{"compound": "lutetium aluminum niobium oxide Lu4AlNbO10", "space_group": "Cc", "system": "(100) biaxial strain, ε = -2.4%", "method": "r2SCAN", "me* [m_e]": 6.86}
{"compound": "GaAlO3", "space_group": "R-3", "system": "R-3 order with 62% unlike pairs", "method": "LDA", "remark": "doubtful: it includes the strain energy of another functional's geometry", "E_rel (reference: R32 ordering, 75% unlike pairs) [meV atom⁻¹]": 5.046}
{"compound": "C15 TaV2", "method": "MACE-MPA-0 (machine-learned potential)", "remark": "without LO-TO splitting", "highest-frequency Γ mode without LO–TO splitting [cm-1]": 241}
{"compound": "cubic perovskite O3RuSr", "method": "LAK", "net spin moment [μB per atom]": 0.46, "observed": "O3RuSr (orthorhombic): saturation moment per atom = 0.28 μB (low temperature)"}
{"compound": "calcium magnesium nitride CaMg2N2", "space_group": "P-3m1", "method": "PBE", "remark": "without LO-TO splitting", "highest-frequency Γ mode without LO–TO splitting [cm-1]": 484}
{"compound": "AsF6Tl", "space_group": "R-3", "method": "PBEsol", "formation enthalpy [eV/atom]": -2.15}
{"compound": "alpha-Cl2Mg", "space_group": "R-3m", "system": "(0001) biaxial strain, ε = -1.2%", "method": "PBE+D3(BJ)", "strain energy [meV atom⁻¹]": 1.843, "mean biaxial stress (tension positive) [GPa]": -1.093}
{"compound": "aluminum sulfide Al2S3", "space_group": "Cc", "system": "(001) biaxial strain, ε = -3%", "method": "PBEsol", "atomic volume [Å³ per atom]": 20.2}
{"compound": "moganite (SiO2)", "space_group": "C2/c", "system": "+2% uniaxial strain along [001], other dimensions held", "method": "mBJ", "calculated smallest direct gap [eV]": 8.656, "observed": "unstrained SiO2 (P42/mnm): optical gap = 8.75 eV (single crystal, 290 K, optical absorption threshold)"}
{"compound": "intermetallic InBi", "space_group": "P4/nmm", "method": "PBE+D3(BJ)", "atomic volume [Å³ per atom]": 29.4, "observed": "volume = 29.88 Å³/atom (diffraction)"}
{"compound": "tantalum molybdenum sulfide TaMo3S8", "space_group": "P-6m2", "method": "optB88-vdW", "atomic volume [Å³ per atom]": 18.8}
{"compound": "ordered Mg0.5Zn0.5O", "space_group": "Pmma", "system": "(100) biaxial strain, ε = -1%", "method": "PBE+D3(BJ)", "min. optical phonon freq. at Γ (imag. as negative) [cm-1]": 72.72, "average high-frequency dielectric constant": 3.732}
{"compound": "intermetallic Ru2Ni", "space_group": "P-3m1", "method": "PBE", "min. optical phonon freq. at Γ (imag. as negative) [cm-1]": 102.3}
{"compound": "indium fluoride InF3", "space_group": "Pm-3m", "system": "(001) biaxial strain, ε = -2.4%", "method": "HSE06@PBE", "calculated smallest direct gap [eV]": 7.028, "observed": "unstrained InF3 (R-3c): band gap = 8.2 eV"}
{"compound": "wurtzite GaN", "space_group": "P6_3mc", "system": "(0001) biaxial strain, ε = +3%", "method": "PBE", "static relative permittivity": 12.0, "observed": "unstrained GaN (wurtzite, P63mc): static permittivity = 9"}
{"compound": "barium zirconium niobium oxide Ba2ZrNbO6", "space_group": "P4/mmm", "method": "SevenNet-0 (machine-learned potential)", "second-order elastic constant C44 [GPa]": 62.65, "polycrystalline Poisson's ratio ν (Hill average)": 0.289, "longitudinal sound velocity vl (polycrystalline) [km/s]": 6.314, "polycrystalline shear wave velocity [km/s]": 3.437, "elastic Debye temperature θD [K]": 464.1}
{"compound": "MoSSe", "system": "free-standing 2D crystal", "method": "PET-OMAD-S (machine-learned potential)", "min. optical phonon freq. at Γ (imag. as negative) [cm-1]": 172.2}
{"compound": "CaMgCo2Al8", "space_group": "Cmmm", "system": "+1% biaxial strain in the (001) plane", "method": "r2SCAN", "density of states N(E) averaged over approximately EF ± 0.4 eV [states/eV per atom]": 0.256}
{"compound": "intermetallic Ni3Ag3Sn2", "space_group": "Pm", "method": "LDA", "density of states N(E) averaged over approximately EF ± 0.2 eV [states/eV per atom]": 0.514}
{"compound": "Ti2Mo2CN", "space_group": "Cmmm", "method": "PBEsol", "formation enthalpy [eV/atom]": -0.78}
{"compound": "Ti3C2Si", "space_group": "P63/mmc", "system": "+1.6% biaxial strain in the (0001) plane", "method": "r2SCAN", "density of states N(E) averaged over approximately EF ± 0.4 eV [states/eV per atom]": 0.307}
{"compound": "ordered Hg0.5Zn0.5Te", "space_group": "P-4m2", "method": "PBEsol", "min. optical phonon freq. at Γ (imag. as negative) [cm-1]": 30.68}
{"compound": "ordered Si0.5Ge0.5", "space_group": "P-3m1", "system": "(11-20) biaxial strain, ε = +1.6%", "method": "PBE", "strain perpendicular to the (11-20) plane [%]": -0.629}
{"compound": "cadmium tantalum oxide Cd2Ta2O7", "space_group": "Fd-3m", "method": "MACE-MPA-0 (machine-learned potential)", "formation enthalpy [eV/atom]": -2.42}
{"compound": "CdZnSSe", "space_group": "P3m1", "system": "-2.4% uniaxial strain along [0001]", "method": "HSE06@PBE", "calculated smallest direct gap [eV]": 1.662, "observed": "Cd0.5Zn0.5S0.5Se0.5 (wurtzite, P63mc): band gap = 2.45 eV (film, 300 K, optical transmission)"}
{"compound": "Cd2TeS", "space_group": "P-4m2", "method": "HSE06", "calculated energy gap [eV]": 1.29}
{"compound": "Ta2NbCo9", "space_group": "P-3m1", "system": "at 5 GPa", "method": "LDA", "density of states N(E) averaged over approximately EF ± 0.4 eV [states/eV per atom]": 1.041}
{"compound": "lead bromide PbBr2", "space_group": "Cmce", "system": "+1% (001) biaxial strain, out-of-plane dimension fixed", "method": "GW (G0W0 from LDA)", "calculated smallest direct gap [eV]": 3.885, "observed": "unstrained PbBr2 (Pnma): band gap = 4.1 eV (8 K, two-photon excitation spectroscopy)"}
{"compound": "intermetallic PdFe", "space_group": "Pm-3m", "method": "PBE", "remark": "not the ground state", "density of states N(E) averaged over approximately EF ± 0.2 eV [states/eV per atom]": 1.428, "mean magnitude of the group velocity on the Fermi surface [10⁵ m/s]": 2.839, "spin polarization near EF [%]": -83.38, "largest on-site spin moment [μ_B]": 3.100, "observed": "PdFe (CuAuI type, P4/mmm): ordered moment = 2.85 μB (for Fe)"}
{"compound": "L10 FeNi", "method": "CHGNet 0.3.0 (machine-learned potential)", "remark": "without LO-TO splitting", "highest-frequency Γ mode without LO–TO splitting [cm-1]": 155}
{"compound": "GeSb7", "space_group": "R3m", "method": "MACE-MPA-0 (machine-learned potential)", "remark": "without LO-TO splitting", "highest-frequency Γ mode without LO–TO splitting [cm-1]": 165}
{"compound": "intermetallic LaIr3", "space_group": "R-3m", "system": "uniaxial strain ε = +2% along [1-100]", "method": "r2SCAN", "calculated energy gap [eV]": 0.00, "observed": "unstrained LaIr3 (R-3m): band gap = 0 eV (a metal, no gap)"}